Simulation summary

At the rVV10 level, a sheet of CaSb2F12 [C2] (1 layer) shows an electron effective mass of 1.02 m_e.

At the PBEsol level, a (001) slab of AgHfSc (film thickness ca. 12 Å, Miller indices {001} in the underlying tetragonal lattice, Li substitution at the outermost Sc positions) shows an average nearest-neighbour interatomic distance of 2.861 Å, a z_max − z_min of the atomic positions of 9.854 Å and a nearest-neighbour separation between a substitutional atom and the host film of 2.800 Å.

At the HSEsol+SOC level, a freestanding sheet of Pt3Hf2S7Se3 [Cm, no. 8] (layer count 2) (remark: doubtful) shows an IP of 5.91 eV.

At the EAM (force field) level, Ni3Pt2 [Pm, no. 6] shows a cell volume per atom of 12.2 Å^3/atom.

According to PBEsol, Se_Te in La2NTe [Cccm, no. 66] (1 of 8 replaced) has an electronic density of states near the Fermi level (within about 0.4 eV) of 0.543 states/eV per atom.

According to HSE06, the (11-20) surface of Ga2Al2N3P [R3m] (6.5 Å film) (remark: doubtful: it includes the strain energy of another functional's geometry) has a specific surface energy of 0.94 J/m2.

According to PBEsol, PtVMn4C2 [Immm, no. 71] has a bulk modulus B_0 of 318 GPa.

According to PBEsol, Ag_Pd in PdPtCa2 [P4/mmm, no. 123] (1 of 8 replaced) has an electronic density of states near the Fermi level (within about 0.4 eV) of 0.287 states/eV per atom.

According to r2SCAN, Sn2CaTe3(001) surface [Immm, no. 71] (13.4 Å thick film) has an electron affinity χ of 4.47 eV.

According to HSE06, Al3Ru6NbTi2(10-10) surface [P-3m1, no. 164] (3.7 Å thick film) has a calculated bandgap energy of 0.00 eV.

At the HSE06 level, ordered Mg0.2Cd0.8Se(100) surface [I-4, no. 82] (14.4 Å thick film) shows a calculated smallest direct gap of 1.544 eV.

According to PET-OMat-S (machine-learned potential), CaSr5 [Pmmn, no. 59] has a cell volume per atom of 52.6 Å^3/atom.

At the HSE06 level, AlRhHf [Pnma, no. 62] shows an electronic density of states near the Fermi level (within about 0.4 eV) of 0.369 states/eV per atom.

According to r2SCAN+rVV10, Cu8Pt2Rh [C2/m, no. 12] (remark: doubtful: it includes the strain energy of another functional's geometry) has a heat of formation of -0.06 eV atom⁻¹.

At the r2SCAN level, Ag2Te2Se(100) surface [C2/m, no. 12] (6.9 Å thick film) shows a work function of 4.59 eV.

Experiment gives undoped AgAlS2 (I-42d) a band gap of 3.13 eV (single crystal, room-temperature gap). At the evGW@r2SCAN level, Na substituting for Ag in AgAlS2 [P3m1] (25% Na) shows a calculated largest energy gap near the Fermi level of 3.321 eV and a calculated energy of the lowest unoccupied state relative to the highest occupied state of 3.321 eV.

According to r2SCAN, the (100) surface of Rb2PdSSe [Cmc21] (7.4 Å film) has a specific surface energy of 0.63 J/m2.

According to rSCAN, C_N in SnCaN2 [I-42d, no. 122] (1 of 16 replaced) has a net magnetic moment of the simulation cell (spin only) of 1 μB and a maximum atom-resolved spin moment of 0.368 μB.

In experiments on FeBO3 (R-3c), a = 4.626, c = 14.496 Å (calcite structure). At the PBEsol level, calcite-type iron borate shows an a-axis length of 4.612 Å and a c of 14.32 Å.

According to OFR2, Sn_Al in AlIrLu [P-62m, no. 189] (16.7% Sn doping) has an electronic density of states near the Fermi level (within about 0.4 eV) of 0.597 states/eV per atom.

In the lab, InP (F-43m) shows a band gap of 1.35 eV (sphalerite, at Γ). At the GW (G0W0@PBEsol) level, zinc-blende InP [F-43m] shows a calculated bandgap energy of 1.12 eV.

At the PBEsol level, ScSbTe(001) surface [Pnma, no. 62] (14.5 Å thick film) (remark: doubtful: the gap is so narrow that the bands may be crossed or inverted) shows a calculated smallest direct gap of 0.375 eV.

At the LDA level, W2VGeSi5 [I4mm, no. 107] shows an electronic density of states near the Fermi level (within about 0.2 eV) of 0.271 states/eV per atom.

At the HSE06 level, Ca4N2BrI(11-20) surface [R-3m, no. 166] (3.7 Å thick film) shows an electron affinity χ of 1.69 eV.

At the optB88-vdW level, PdZn3 [I4/mmm] shows an electronic density of states near the Fermi level (within about 0.2 eV) of 0.306 states/eV per atom.

According to mBEEF, Ag3Cu4 [I4/mmm] has an electronic density of states near the Fermi level (within about 0.4 eV) of 0.277 states/eV per atom.

At the r2SCAN+SOC level, In3PdCa3Ge2(10-10) surface [P-62m, no. 189] (6.3 Å thick film) shows an electronic density of states near the Fermi level (within about 0.2 eV) of 0.816 states/eV per atom.

At the SCAN level, the (010) surface plane of CaO2 (calcium peroxide) [Pna21, no. 33] (5.4 Å thick film) (remark: doubtful: it includes the strain energy of another functional's geometry) shows a specific surface energy of 1.53 J/m2.

At the HSE12 level, Ga2CdZn2La2 [C2/m, no. 12] shows a cell volume per atom of 22.8 Å^3/atom.

According to MS-B86bl, MoWTa2N4 [P2/m, no. 10] has an electronic density of states near the Fermi level (within about 0.4 eV) of 0.384 states/eV per atom.

At the HSE06 level, a (100) slab of AlPdMg4 (around 10 angstroms thick, outermost magnesium swapped out for indium) shows an electronic density of states near the Fermi level (within about 0.2 eV) of 0.315 states/eV per atom.

According to HSE03, Al_Ge (site 3 of 3) in Co6LiGe6 [P-31m, no. 162] (1 of 18 replaced) has an electronic density of states near the Fermi level (within about 0.4 eV) of 0.320 states/eV per atom.